Simulation summary

SrCoMgGa2 (P4/mmm) / TM / DOS near EF (about ±0.2 eV): 0.760 states/eV per atom
2H-tungsten(IV) selenide (P6_3/mmc), shear strain of +2.25% between the [11-20] and [1-100] directions / DFT-r2SCAN / directional harmonic mean hole mass ⟨1/mh*⟩⁻¹: 0.842 m₀; vs measured: WSe2 (monolayer, P63/mmc): hole mass = 0.45 m_e (monolayer, temperature dependence of Shubnikov-de Haas oscillation amplitude)
SnIrZrLi (F-43m) / DFT (LDA) / electron band mass: 0.52 m₀
ScBiCu2Se4 (I-42m) / DFT-r2SCAN / formation enthalpy: -0.7 eV atom⁻¹
Ru7Ir5 (P3m1) / mBEEF (remark: doubtful: it includes the strain energy of another functional's geometry) / formation enthalpy: 0.0 eV atom⁻¹
CuTi2Sb3 (P-4m2) / DFT-r2SCAN / mean atomic volume: 20 Å3/atom; vs measured: volume = 22.18 Å³/atom (diffraction)
CaLaGa4 (F-43m) / DFT-HSE06 (remark: without LO-TO splitting) / highest-frequency Γ mode without LO–TO splitting: 209 cm^-1
CH4N2Te (Pnma) / HSE06+D3 / theoretical VBM–CBM gap: 3.6 eV